Calculated properties

At the r²SCAN level, C2MoNSc2 in Immm, no. 71 shows a net magnetization of 0.0 μB per atom.

According to r²SCAN, cadmium iodate (Cd(IO3)2) in P21, no. 4 has a density ρ of 5.27 g/cm^3, an energy above the convex hull of competing phases of 10 meV per atom and an atomization energy per atom of 2.88 eV per atom. Measurements on Cd(IO3)2 (phase not stated) find a density of 6.43 g/cm³ (298 K).

According to r2SCAN+rVV10, CuNaTe in P4/nmm, no. 129 has a cell volume per atom of 22 Å^3/atom. Experimentally, it has a volume of 22.73 Å³/atom (diffraction).

At the evGW0 level, BST50 (BaSrTi2O6) in Pmm2, no. 25 shows a calculated electronic band gap of 4.3 eV. Experiment gives Ba0.5Sr0.5TiO3 (alloy, Pm-3m) an optical gap of 3.2 eV (film, spin-coated at 8000 rpm on Si, annealed at 850 C, Tauc plot from reflectance).

According to r²SCAN, BaHf4S8 in R3m has a net magnetization of 0.0 μB per atom.

At the the Bethe-Salpeter equation (on r2SCAN's bands, from G0W0's gap) level, GeNa2S3 in P21/c, no. 14 shows a calculated lowest dipole-allowed excitonic transition energy (using the G_0W_0 gap) of 3.78 eV.

At the HSE06 level, AlSbSeZn in Pmn21, no. 31 shows a calculated electronic band gap of 1.5 eV.

According to r²SCAN, PdSnY in P63mc, no. 186 has a net magnetization of 0.0 μB per atom.

According to HSE06, Sc3Ga5O12 in Ia-3d has a calculated direct gap Eg^dir of 5.45 eV.

At the r2SCAN, for the best-conducting or the mean polarisation level, orthorhombic nickel germanide in Pnma, no. 62 (remark: above a zero of ε1 at 1.14 eV that is too damped to count) shows an energy ħω_pl of the lowest plasma resonance (highest-conductivity or mean polarisation) of 19.00 eV.

At the r2SCAN with spin-orbit coupling level, ClF6I2Ta in C2/c, no. 15 (element: I) shows a principal component of the electric field gradient at the iodine nucleus of 202.22 10²¹ V/m², an EFG asymmetry parameter η at I of 0.04, a ¹²⁷I nuclear quadrupole coupling constant of 3364.1 MHz and a frequency of the upper ¹²⁷I NQR line of 1008.8 MHz.

According to r²SCAN, HfBe5 in P6/mmm has a heat of formation of -0.3 eV per atom.

At the r²SCAN level, Ca3CuH8 in P4/mmm, no. 123 shows a heat of formation of -0.5 eV per atom.

At the HSE06 level, NPS in I212121, no. 24 shows a calculated direct gap Eg^dir of 3.74 eV.

According to r2SCAN+rVV10, NaHCl2 in C2/m has a density ρ of 1.89 g/cm^3 and an atomization energy per atom of 2.88 eV per atom.

According to r2SCAN, of the electrons alone, at long wavelengths, Cs2KSc3Hf2S10 in Cm has a n_max − n_min of 0.499 and an optical index n of 2.261.

At the GGA-PBEsol level, Sb2WZr6 in P-62m, no. 189 shows a net magnetization of 0.0 μB per atom.

According to r²SCAN, Ba2Zn2As2O in P-4m2 has a heat of formation of -1.4 eV per atom.

According to r²SCAN, B3Dy3K2O10 in Cm, no. 8 has an εs of 13.

At the HSE06 with spin-orbit coupling level, AuNaTe in Pnma, no. 62 shows a calculated electronic band gap of 1.6 eV.

According to r2SCAN+rVV10, AsIMg2 in R-3m, no. 166 has a conduction-band effective mass of 0.47 mₑ.

At the derived from perturbation theory for the dielectric response (r2SCAN) level, MoO3·H2O in Cc, no. 9 shows a highest principal index of refraction of 2.17 and a maximum principal-axis Born charge Z* for Mo of 8.34 e.

At the r2SCAN+rVV10, from the optical spectrum level, Ac2SrTe3 in Immm, no. 71 shows a free-carrier plasma energy of 4.08 eV.

At the r2SCAN+D4 level, antimony(III) oxyfluoride (SbOF) in Pca21, no. 29 shows a density ρ of 5.48 g/cm^3.